DFT results

According to r2SCAN, hexagonal Zr3RhCo2Ga3 in P-62m has an E_form of -0.6 eV per atom.

According to LDA, the (1 1 0) facet of cubic MgTaRu2 in Fm-3m (8.8 Å thick film) has a work function Φ of 4.7 eV.

At the r2SCAN level, Bi substituting for Fe in Fe3Ge in Pm-3m (8.33% Bi) shows a cell length a of 3.787 Å, an avg. dopant–NN distance (12 neighbors) of 2.796 Å and a change in cell volume per atom of 10.20 %.

At the PET-OMat-S (machine-learned potential) level, orthorhombic Zn2NI in Pnma shows an E_form of -0.3 eV per atom.

According to vdW-DF-cx, the (11-20) facet of rhombohedral strontium zinc oxide in R-3m (3.8 Å thick film) has a calculated VBM–CBM gap of 3.0 eV. In experiments on SrZnO2 (Pnma), the band gap is 3.95 eV (nanostructure, optical absorption edge).

According to SG4, monoclinic Bi3As5Te6 in Pm has a volume of 28 Å³/atom.

According to HSE06, the (110) surface of rock-salt SrS in Fm-3m (10.6 Å film) has an average distance from each atom to its closest neighbor of 2.931 Å, a slab thickness between the outermost nuclei of 8.444 Å and a minimum distance between any two atoms of 2.886 Å.

According to r2SCAN, the (010) surface of V2TiMoO8 in Immm (9.8 Å film) has a surface energy σ of 0.8 J/m2.